How well do first-principles methods describe wurtz-stannite Li2CdSiS4?

Band gap. Calculations give 4.77 eV with DD-RSH-CAM with spin-orbit coupling, 4.77 eV with DD-r²SCANH with spin-orbit coupling, 3.87 eV with HSE06, 4.83 eV with an optimally tuned hybrid with spin-orbit coupling, 3.23 eV with r2SCAN, 3.86 eV with HSEsol, 3.24 eV with r²SCAN+rVV10, 4.27 eV with TASK, 3.87 eV with HSE06, with r²SCAN's spin-orbit correction and 4.56 eV with G0W0 with spin-orbit coupling. Experiment gives 3.76 eV.

Density. Calculations give 2.83 g/cm³ with HSE06, 2.91 g/cm³ with HSEsol, 2.84 g/cm³ with r2SCAN and 2.88 g/cm³ with r²SCAN+rVV10. Experiment gives 2.88 g/cm³ (orthorhombic, X-ray density).